DFT results

We ran BEEF-vdW on GdPd3 [Pm-3m] and found that its formation enthalpy is -0.9 eV per atom. In experiments on it, the formation enthalpy is -0.826 eV/atom (powder, direct synthesis calorimetry).

We ran r2SCAN+U+rVV10 on MoF5 [C2/m] and found that its formation enthalpy is -2.6 eV per atom. In the lab, it shows a formation enthalpy of -1385 kJ/mol, or -2.392 eV/atom.

When hexagonal InGaO3 [P6_3/mmc] is calculated with PBE0, the theoretical band gap Eg is 4.0 eV. In the lab, InGaO3 (β-Ga2O3 type, C2/m) shows a band gap of 3.3 eV (approximate).

We ran B3LYP on K3SmGa3B12S12I [P6_322] (remark: 4f levels left out) and found that its theoretical band gap Eg is 3.8 eV. Experiment gives K3SmGa3B12S12I (P6322) an optical gap of 2.35 eV (diffuse reflectance).

When PtHg [P4/mmm] is calculated with PBEsol, the longitudinal sound speed is 3.51 km s⁻¹, the transverse acoustic velocity is 1.48 km s⁻¹ and the Debye temperature is 192 K. As measured, PtHg (tetragonal, P4/mmm) has a Debye temperature of 206 K (from recoil-free fraction, in two-phase PtHg/Hg2Pt sample, 199Hg Mössbauer spectroscopy).

We ran rVV10 on Y-124 (Ba2YCu4O8) and found that its shear modulus (isotropic average) is 40.7 GPa, its orientation-averaged Young's modulus is 109 GPa, its ν (polycrystalline) is 0.336, its elastic stiffness constant C11 is 238 GPa, its elastic stiffness constant C12 is 76.7 GPa and its elastic stiffness constant C13 is 107 GPa.

When UO [Fm-3m] is calculated with PBEsol, the μ_spin(U) is 1.39 μ_B.

We ran RPBE on demicheleite-(Br) (BiSBr) [Pnma] (remark: it relaxed far from the starting structure) and found that its mean atomic volume is 43 Å3/atom. In the lab, BiSBr (Pnma) shows a volume of 26.00 Å³/atom (diffraction).

When K2EuGeSe5 [P21/c] (on the r2SCAN+rVV10 structure) is calculated with PBE0, the theoretical direct gap Eg^dir is 2.34 eV. When it is measured, the band gap is 1.84 eV (monoclinic).

We ran LAK on pyrite-type NiSe2 and found that its theoretical band gap Eg is 1.0 eV.

We ran r²SCAN on B2 TlBr (remark: of the electrons alone, at long wavelengths) and found that its refractive index is 2.33 and its double refraction is 0.000. Experimentally, TlBr (Pm-3m) has a refractive index of 2.384 (CsCl type, at 650 nm).

We ran G0W0@HSE06 on B1 RbBr (using the r2SCAN-rVV10 relaxed structure) and found that its theoretical direct gap Eg^dir is 7.64 eV. In experiments on it, the band gap is 7.51 eV (NaCl structure).

We ran HSE06 on Th3P4-type Hf3N4 and found that its theoretical direct gap Eg^dir is 1.95 eV. When it is measured, the band gap is 1.8 eV (cubic (c-Hf3N4)).

We ran PBE0 on RbAuCl4 [C2/c] and found that its theoretical direct gap Eg^dir is 4.13 eV.

We ran revPBE on CsErZnSe3 [Cmcm] and found that its mean atomic volume is 32 Å3/atom. In the lab, CsErZnSe3 (Cmcm) shows a volume of 29.45 Å³/atom (153 K, diffraction).

We ran HSE06 on hexagonal close-packed Lu and found that its μ_spin(Lu) is 0.35 μ_B.

When CeIr2 [Fd-3m] is calculated with r2SCAN+D4, the magnetization M is 0.1 μB per atom.

When rock-salt LaS [Fm-3m] is calculated with AM05, the a is 5.809 angstrom. As measured, it has a = 5.84 Å (rock-salt).

We ran LAK on orthoferrite SmFeO3 [Pnma] (on the r2SCAN+U structure) (remark: 4f levels left out) and found that its theoretical direct gap Eg^dir is 2.11 eV. Experiment gives SmFeO3 (Pnma) an optical gap of 2.06 eV.

When Ba2V2Te2O11 [P2_1/m] is calculated with PBE+D3, the mean atomic volume is 16 Å3/atom. Experimentally, Ba2V2Te2O11 (P21/m) has a volume of 16.18 Å³/atom (293 K, diffraction).

When NaH3Se2O6 [P21/c] (on the r2SCAN structure) is calculated with G0W0@r2SCAN, plus r2SCAN's shift by spin-orbit coupling, the theoretical band gap Eg is 7.3 eV. In experiments on it, the optical gap is 4.9 eV (single crystal, 298 K, approximate value, optical absorption edge).

When NbI5 [P-1] is calculated with HSE06, corrected for spin-orbit coupling, the formation enthalpy is -0.5 eV per atom. Experiment gives NbI5 (phase not stated) a formation enthalpy of -268.6 kJ/mol (298 K).

When zinc-blende CdSe [F-43m] is calculated with vdW-DF-cx, the bulk modulus B0 is 51 GPa. Experiment gives CdSe (P63mc) a bulk modulus of 53.4 GPa.

When Co2SiO4 [Pnma] is calculated with BEEF-vdW, the mean atomic volume is 11 Å3/atom. In experiments on Co2SiO4 (Pnma), the volume is 10.54 Å³/atom (diffraction).